formula  space group  case  theory  remark  result  experiment
PtTaS4  P2/m, no. 10  -  DFT-LDA  -  density of states within about 0.2 eV of the Fermi level 0.575 states/eV per atom  -
LaH2F  P6/mmm, no. 191  uniaxial strain ∥ [11-20]: -0.8%  WC  -  energy relative to the unstrained cell 0.439 meV/atom; uniaxial stress, positive in tension -0.789 GPa  -
Zr2V3N5  R-3m  -0.75% uniaxial strain along [0001]  DFT (PBE)  -  lattice constant a 3.080 Å; lattice constant c 36.73 Å; density 6.692 g/cm³; mean distance to the nearest neighbour 2.142 Å; shortest distance from V to its first shell of neighbours 2.096 Å; longest distance from V to its first shell of neighbours 2.115 Å  -
indium metal  Fm-3m, no. 225  -  MACE-MPA-0 (machine-learned potential)  -  shear modulus (Hill average) 3.27 GPa; Young's modulus (Hill average) 9.47 GPa; elastic constant C11 31.07 GPa; elastic constant C12 28.15 GPa; elastic constant C44 5.58 GPa  In (A6, I4/mmm): shear modulus 3.68 GPa; In (body-centred tetragonal, I4/mmm): Young's modulus 10.6 GPa (293 K)
W2Ni  Fm-3m, no. 225  -  WC  -  density of states within about 0.2 eV of the Fermi level 1.211 states/eV per atom; mean Fermi velocity 3.936 10⁵ m/s  -
Mo4S5SeTe2  Cm  +0.75% biaxial strain in the (100) plane  PBE+rVV10L  -  calculated band gap 0.53 eV  -
Cd3Na2Se4  P-43m, no. 215  -  MS2  -  mean electron mass 0.15 m_e  -
MoNb3S8  R3m, no. 160  -  DFT-LDA  -  volume 17.7 Å³/atom  -
Li2Ba  P6/mmm, no. 191  -  DFT (PBE)  -  bulk modulus 11 GPa  -
Ga2MgGeN4  Pmm2, no. 25  biaxial ε_∥ = -2%, (001) plane  PET-MAD-S 1.6 (machine-learned potential)  -  energy relative to the unstrained cell 7.071 meV/atom; mean in-plane stress, positive in tension -5.007 GPa  -
Bi2GaLaO6  R3, no. 146  -  DFT (PBE)  -  lowest optical phonon at the zone centre (negative if imaginary) 93.09 cm⁻¹  -
InGaScAlSe6  R3  -  DFT (PBE)  -  hole mass (harmonic mean over directions) 0.733 m_e  -
LuAlO3  P21/m, no. 11  -  DFT-LDA  -  calculated band gap 3.59 eV  -
trigonal tellurium  P3221, no. 154  uniaxial strain ∥ [1-100]: +1.6%  revPBE  -  energy relative to the unstrained cell 1.001 meV/atom; uniaxial stress, positive in tension 0.089 GPa  -
V2LiNaO6  C2/c, no. 15  -  PBE+U  -  net moment 0.00 μB/atom  -
Fe2BiLaO6  R3, no. 146  biaxial ε_∥ = +2%, (0001) plane  DFT (PBE)  -  largest spin moment on one atom 3.719 μB; energy relative to the unstrained cell 8.641 meV/atom; mean in-plane stress, positive in tension 5.642 GPa  -
Re3W  P4/mmm, no. 123  -  DFT (PBE)  -  density of states within about 0.2 eV of the Fermi level 0.937 states/eV per atom; shear modulus (Hill average) 127.8 GPa; Young's modulus (Hill average) 341.9 GPa; elastic constant C11 547.1 GPa; elastic constant C12 201.0 GPa; elastic constant C13 301.4 GPa  -
TaAlScKO6  P4mm, no. 99  -  MACE-MPA-0 (machine-learned potential)  -  volume 11.9 Å³/atom  -
B1 indium mononitride  -  uniaxial strain ∥ [001]: -0.8%  DFT (PBEsol)  without LO-TO splitting  top optical phonon 309 cm-1  InN (F-43m): highest zone-centre phonon 457 cm⁻¹ (film, Raman scattering)
WCu2S2Se2  Fmm2, no. 42  pressurized to 4 GPa  HSEsol  -  calculated smallest direct gap 1.901 eV  -
Ni2Fe5  C2/m, no. 12  biaxial ε_∥ = +1.2%, (001) plane  EAM (force field)  -  volume 11.3 Å³/atom  -
cubic perovskite caesium magnesium fluoride  -  biaxial ε_∥ = +2.4%, (001) plane  DFT (PBEsol)  -  density 4.764 g/cm³; mean distance to the nearest neighbour 2.264 Å; shortest distance from Cs to its first shell of neighbours 2.957 Å; longest distance from Cs to its first shell of neighbours 3.022 Å; strain normal to the (001) plane -2.067 %  -
1T-nickel ditelluride  -  -  DFT-LDA  -  volume 21.4 Å³/atom  volume 22.94 Å³/atom (diffraction)
ThHg2  P63/mmc  -  MACE-MPA-0 (machine-learned potential)  doubtful: it relaxed to a cell whose proportions differ from the given one's by over 8%  energy of formation -0.27 eV/atom  -